{"compound": "InH2F", "space_group": "P4/mmm", "system": "-1.5% [001] uniaxial strain", "method": "PBEsol", "volume [Å³ per atom]": 15.0}
{"compound": "Hg2ZnSTe2", "space_group": "P3m1", "method": "Stillinger-Weber (force field)", "volume [Å³ per atom]": 28.8}
{"compound": "face-centered cubic Au", "observed": "volume 16.88 Å³/atom (293 K, diffraction)", "method": "PBEsol", "volume [Å³ per atom]": 17.0}
{"compound": "Al2Cu", "space_group": "I4/mmm", "system": "at 6 GPa", "observed": "Al2Cu (I4/mcm) at ambient pressure: volume 14.96 Å³/atom (diffraction)", "method": "EAM (force field)", "volume [Å³ per atom]": 13.0}
{"compound": "NiPdCoFe", "space_group": "Pmmm", "method": "PBE", "volume [Å³ per atom]": 12.4}
{"compound": "wurtzite CdS", "system": "under biaxial strain of -2.4% in the (0001) plane", "observed": "unstrained CdS (P63mc): volume 25.12 Å³/atom (diffraction)", "method": "PET-OMat-S (machine-learned potential)", "volume [Å³ per atom]": 25.5}
{"compound": "Sn4GeSeTe4", "space_group": "R3m", "system": "-1.2% biaxial strain in the (0001) plane", "method": "PET-OMAD-S (machine-learned potential)", "volume [Å³ per atom]": 28.7}
{"compound": "wurtzite InSb", "observed": "InSb (F-43m): volume 34.12 Å³/atom (diffraction)", "method": "PBE", "volume [Å³ per atom]": 36.4}
{"compound": "otavite (CdCO3)", "space_group": "R-3c", "system": "-3.6% biaxial strain in the (10-10) plane", "observed": "unstrained CdCO3 (R-3c): volume 11.39 Å³/atom (diffraction)", "method": "PBE+D3", "volume [Å³ per atom]": 11.4}
{"compound": "Ti2SiGe", "space_group": "Pmma", "system": "+3% biaxial strain in the (100) plane", "method": "LDA", "volume [Å³ per atom]": 17.0}
{"compound": "Mn4Ru2Co9Si5", "space_group": "R-3m", "method": "PBE", "volume [Å³ per atom]": 11.5}
{"compound": "PbCuLiN2", "space_group": "P-4m2", "system": "pressure: 12 GPa", "method": "SevenNet-l3i5 (machine-learned potential)", "volume [Å³ per atom]": 12.2}